NaCl (sodium chloride) by GGA-PBEsol => polycrystalline shear modulus in the Voigt-Reuss-Hill approximation 15.26 GPa, aggregate Young's modulus Y (VRH) 38.29 GPa, elastic modulus C11 55.26 GPa, elastic modulus C12 11.34 GPa, elastic modulus C44 11.92 GPa; vs observed: shear modulus = 14.5 GPa (rock salt, 300 K, Hill average of measured single-crystal elastic constants, Brillouin scattering), Young's modulus = 40 GPa (polycrystal, hot forged), C11 = 49.1 GPa (293 K), C12 = 11.23 GPa (4.2 K), C44 = 13 GPa (rock-salt, 298 K)
SrZn5 (space group P6/mmm) by PET-OMAD-S (machine-learned potential) => polycrystalline shear modulus in the Voigt-Reuss-Hill approximation 34.10 GPa, aggregate Young's modulus Y (VRH) 86.67 GPa, elastic modulus C11 94.71 GPa, elastic modulus C12 41.46 GPa, elastic modulus C13 43.43 GPa, elastic modulus C33 126.7 GPa